Task: estimate the SevenNet-l3i5 (machine-learned potential) result for SrSnF4 [R-3m].
Answer: shear modulus (Hill average) 26.57 GPa, Young's modulus (Hill average) 70.50 GPa, elastic constant C11 104.1 GPa, elastic constant C12 50.61 GPa, elastic constant C13 51.12 GPa and elastic constant C33 95.78 GPa

Task: estimate the PBEsol result for Ca5As3H [#193] ((0001) biaxial strain, ε∥ = +2%, ε⊥ = 0).
Answer: mean distance to the nearest neighbour 2.854 Å, shortest distance from Ca to its first shell of neighbours 2.675 Å and longest distance from Ca to its first shell of neighbours 3.667 Å

Task: estimate the AM05 result for Ba2ZrTiO6 [#225].
Answer: theoretical band gap 2.34 eV
Measurements on Ba2ZrTiO6 (alloy, Pm-3m) find a band gap of 3.3 eV (diffuse reflectance).

Task: estimate the PBE+D3(BJ) result for W4SeS7 [Cm] (-2.4% biaxial strain in the (100) plane).
Answer: lattice constant a 25.23 Å, lattice constant b 3.092 Å, lattice constant c 5.353 Å, density 8.452 g/cm³, mean distance to the nearest neighbour 2.403 Å and shortest distance from W to its first shell of neighbours 2.389 Å

Q: What does PBEsol give for NbCoAl2 [#123] (NM calculation)?
A: The lattice constant a is 3.838 Å, the lattice constant c is 3.822 Å, the density is 6.071 g/cm³ and the mean distance to the nearest neighbour is 2.708 Å.

Task: estimate the LAK result for Mg2SnSiO6 [#146] (remark: doubtful).
Answer: hole mass (harmonic mean over directions) 2.109 m_e

Q: What does r2SCAN+SOC give for HfTi4N5 [#166]?
A: The density of states within about 0.2 eV of the Fermi level is 0.405 states/eV per atom.

Q: What does PBEsol give for KO4Cl [F-43m] (at 4.5 GPa)?
A: The volume is 14.9 Å³/atom.
Experiment gives KO4Cl (F-43m) at ambient pressure a volume of 17.37 Å³/atom (diffraction).